Measurements on CaSi (Cmcm) find a volume of 24.22 Å³/atom (diffraction). We ran MACE-MPA-0 (machine-learned potential) on CrB-type CaSi (space group Cmcm) and found that its mean atomic volume is 24 A^3/atom.